Experimentally, Al2Cu (I4/mcm) has a bulk modulus of 113.4 GPa (4.2 K, ultrasonic pulse-echo). fluorite-type Al2Cu (space group Fm-3m) was studied in MACE-MPA-0 (machine-learned potential), where its bulk modulus B equals 99 GPa. Within MACE-MPA-0 (machine-learned potential), InScO3 (space group C2/m) is found to have a bulk modulus B of 143 GPa. Within SevenNet-l3i5 (machine-learned potential), Ti2N2O (space group I4/mmm) is found to have a bulk modulus B of 180 GPa. Within DFT (PBE), rocksalt tin monoarsenide (space group Fm-3m) is found to have a bulk modulus B of 65 GPa. Measurements on InP (F-43m) find a bulk modulus of 72.5 GPa. indium(III) phosphide (InP) (space group P6_3/mmc) was studied in DFT (PBE), where its bulk modulus B equals 71 GPa. ThBiTe (space group P4/nmm) was studied in PET-OMat-S (machine-learned potential), where its bulk modulus B equals 65 GPa. TiSnS4 (space group P3m1) was studied in PBE+D3(BJ), where its bulk modulus B equals 40 GPa. Within PBE+D3, LuS (space group F-43m) is found to have a bulk modulus B of 68 GPa.